Simulation summary

At the GGA-PBE level, TaNbP$_{2}$ in Imm2 shows an electronic density of states near the Fermi level (within about 0.2 eV) of 0.180 states/eV per atom and an average electron speed at the Fermi level of 3.634 10⁵ m/s.
At the r²SCAN level, HfZr$_{3}$AlN$_{3}$ in P$\bar{6}$m2 shows a theoretical band gap of 0.00 eV.
According to GGA-PBEsol, Cd$_{2}$PI in P3m1 (under uniaxial strain of +2% in the [11$\bar{2}$0] direction) has a mean strain normal to the load axis of -0.674 %.
According to GGA-PBEsol, NbVN$_{2}$ in P3m1 has a ΔH$_{f}$ of -0.89 eV atom⁻¹.
According to PET-OMat-S (machine-learned potential), ZrTi$_{4}$N$_{5}$ in R$\bar{3}$m has an average volume per atom of 10.1 Å3/atom.
At the PET-MAD-S 1.6 (machine-learned potential) level, Ta$_{2}$W$_{3}$CN$_{4}$ in I4/mmm shows an average volume per atom of 10.7 Å3/atom.
At the r²SCAN level, VCuI$_{2}$F in P2/m (keeping the VCuBr$_{2}$F lattice) shows a largest single-site spin moment (m$_{max}$) of 2.591 μ_B.
At the HSE06@PBE level, Hf$_{2}$GeSiO$_{8}$ in I$\bar{4}$ shows a theoretical band gap of 6.57 eV.
According to r²SCAN, ruthenium diboride (RuB$_{2}$) in Pmmn (+0.8% isotropic strain within the (001) plane) has a lattice parameter a of 2.894 Å, a cell length b of 4.678 Å, a lattice parameter c of 4.024 Å, a calculated density of 7.480 g/cm³, a ⟨d$_{NN}$⟩ of 1.948 Å and a shortest Ru–neighbor distance in the first coordination shell of 2.155 Å. As measured, RuB2 (Pmmn) has a = 2.867 Å (Quoted from Roof and Kempter, on the paper's own axes). As measured, unstrained RuB2 (Pmmn) has a density of 7.567 g/cm³ (X-ray).
According to SevenNet-0 (machine-learned potential), β-NaFeO2-type zinc germanium nitride (-1.2% isotropic strain within the (010) plane) has an average volume per atom of 11.6 Å3/atom. Experimentally, unstrained ZnGeN2 (Pna21) has a volume of 11.40 Å³/atom (diffraction).
At the DFT-LDA level, HgS in P63mc (remark: without LO-TO splitting) shows a top zone-centre optical mode of 296 1/cm. As measured, HgS (P3121) has a highest zone-centre phonon of 342 cm⁻¹ (Raman and infrared spectroscopy).
According to PET-OMat-S (machine-learned potential), FeCo$_{2}$NiB$_{4}$ in Amm2 (under uniaxial strain of -1.2% in the [001] direction) has an average volume per atom of 7.8 Å3/atom.